DFT results

In experiments on FeTi (Pm-3m), the formation enthalpy is -45 kJ/mol (at 298 K, by solution calorimetry). Calculations on FeTi (No. 221) with r2SCAN yield an energy of formation of -0.23 eV per atom.

Calculations on Gd16O21 (No. 146) with r2SCAN yield an energy of formation of -3.47 eV per atom.

With HSE06, we obtain for NbNaN2 (No. 166) an energy of formation of -0.84 eV per atom.

Calculations on TiW3Si2 (Fdd2) with r2SCAN yield an energy of formation of -0.34 eV per atom.

With r2SCAN+rVV10, we obtain for Nb2TiCrS4 (No. 13) an energy of formation of -1.21 eV per atom.

With r2SCAN, we obtain for AuNi2Fe (No. 63) an energy of formation of -0.07 eV per atom.

Calculations on MnLa2SrO6 (No. 11) with HSE06 yield an energy of formation of -2.86 eV per atom.

Calculations on AlInBeSiN4 (No. 7) with HSE06 yield an energy of formation of -0.96 eV per atom.

Calculations on Y2AgIn2 (Pmc21) with r2SCAN yield an energy of formation of -0.51 eV per atom.

Calculations on ZnFe4V2Si (No. 123) with r2SCAN yield an energy of formation of -0.16 eV per atom.

With r2SCAN, we obtain for WCr2O7 (No. 8) an energy of formation of -1.95 eV per atom.

With r2SCAN, we obtain for WRu2O6 (No. 14) an energy of formation of -1.60 eV per atom.

Calculations on RbNaCoMnSe3 (P-1) with r2SCAN yield an energy of formation of -0.95 eV per atom.

With PBEsol, we obtain for Ga2Cu2TiMgLi2 (No. 115) an energy of formation of -0.24 eV per atom.

Calculations on SnMg2PBr3 (No. 164) with r2SCAN+rVV10 yield an energy of formation of -1.17 eV per atom.

With r2SCAN+rVV10, we obtain for V3NiSb5 (Pm) an energy of formation of -0.22 eV per atom.